vdW-DF-C09 predicts that a neutral tantalum-on-palladium antisite defect (Ta_Pd) in monoclinic Ta₂PdSe₆ (space group C2/m) (45-atom simulation cell) has a density of states within about 0.4 eV of the Fermi level of 0.263 states/eV per atom.

r2SCAN meta-GGA gives Pt3PdNi7 (space group P1) a density of states within about 0.4 eV of the Fermi level of 1.078 states/eV per atom, a spin polarisation near the Fermi level of -70.78 % and a largest spin moment on one atom of 0.911 μB.

DFT (PBEsol) predicts that the (110) surface of orthorhombic CoNiGe (space group Pmc2₁) (t_film = 10.0 Å) has a surface energy of 2.15 J/m2.

Experiment gives Mo2C (Pbcn) a band gap of 0 eV (a metal, no gap). HISS gives orthorhombic molybdenum hemicarbide a calculated band gap of 0.00 eV.

HSE06 hybrid DFT gives monoclinic Pt₂NiCuAl₆ (space group Cm) (remark: doubtful: it includes the strain energy of another functional's geometry) a formation energy of -0.81 eV/atom.

r2SCAN+SOC gives tetragonal Pt₄Pd₅Ge₄ (space group I4/m) a calculated band gap of 0.00 eV.

PET-OMat-S (machine-learned potential) gives triclinic Ti₈Fe₃CoIn₄ (space group P1) a shear modulus (Hill average) of 34.26 GPa, a Young's modulus (Hill average) of 92.06 GPa, a highest zone-centre vibration of the computed cell of 290.7 cm⁻¹, an energy of mixing from Ti2CoIn and Ti2FeIn in the C2/m structure of 2.551 meV/atom, a Poisson's ratio (Hill average) of 0.344 and a longitudinal speed of sound in a polycrystal of 4.674 km/s.

DFT (PBEsol) predicts that the (100) surface of monoclinic TaNi₅ (space group C2/m) (t_film = 15.2 Å) has a density of states within about 0.2 eV of the Fermi level of 0.914 states/eV per atom.

HSE12s+SOC predicts that the (100) surface of monoclinic Cu₂HfS₃ (space group P2₁/m) (t_film = 6.0 Å) has an ionization energy of 5.64 eV.

DFT (PBEsol) predicts that an antimony-for-silicon substitution (Sb_Si) in orthorhombic SiBi₃S₆ (space group Cmc2₁) (substituted fraction x = 1/4) has a density of states within about 0.4 eV of the Fermi level of 0.136 states/eV per atom.

r2SCAN meta-GGA gives a molybdenum-for-aluminum substitution (Mo_Al) in tetragonal Pt₃Al (space group I4/mcm) (substituted fraction x = 1/8) a lattice constant a of 5.508 Å, a lattice constant c of 7.811 Å, a mean distance from the doped site to its 12 nearest neighbours of 2.740 Å and a change in volume per atom of 0.375 %.

DFT (PBEsol) gives the (100) surface of ScCoNiGe2 (space group I-4m2) (3.8 Å film) a surface energy of 1.61 J/m2.

When Bi2Se3 (R-3m) is measured, the volume is 28.38 Å³/atom (diffraction). rev-vdW-DF2 predicts that monoclinic Bi₂Se₃ (bismuth triselenide) (space group C2/m) has a volume of 29.0 Å³/atom.

optB88-vdW predicts that the (100) surface of monoclinic ordered Si₀.₅Sn₀.₅ (space group C2) (H-capped slab of thickness 8.5 Å) has an electron affinity of 3.31 eV.

optB88-vdW predicts that a slab cut parallel to the (010) plane of Ba₅ZnIn₂ (thickness: approx. 7 Å, indexing: ordered cell) has a work function of 2.28 eV.

PBE0 gives an arsenic-for-tellurium substitution (As_Te) in orthorhombic Cs₂Mn₃Te₄ (space group Ibam) (substituted fraction x = 1/16) (remark: not the ground state) a net spin moment of the cell of 59 μB and a largest spin moment on one atom of 4.517 μB.